| crystal | space group | case | functional | result | measured |
|---|---|---|---|---|---|
| alpha-PbO2-type SnO2 | Pbcn, no. 60 | no spin | r2SCAN+U+rVV10 | calculated least direct gap 2.13 eV | SnO2 (Pbcn): band gap 3.74 eV (film, optical transmission) |
| Ga5Si | Cmce, no. 64 | no spin | r²SCAN | density 5.40 g/cm³; cohesive energy 3.10 eV/atom; states at Fermi level 0.143 per eV per atom | - |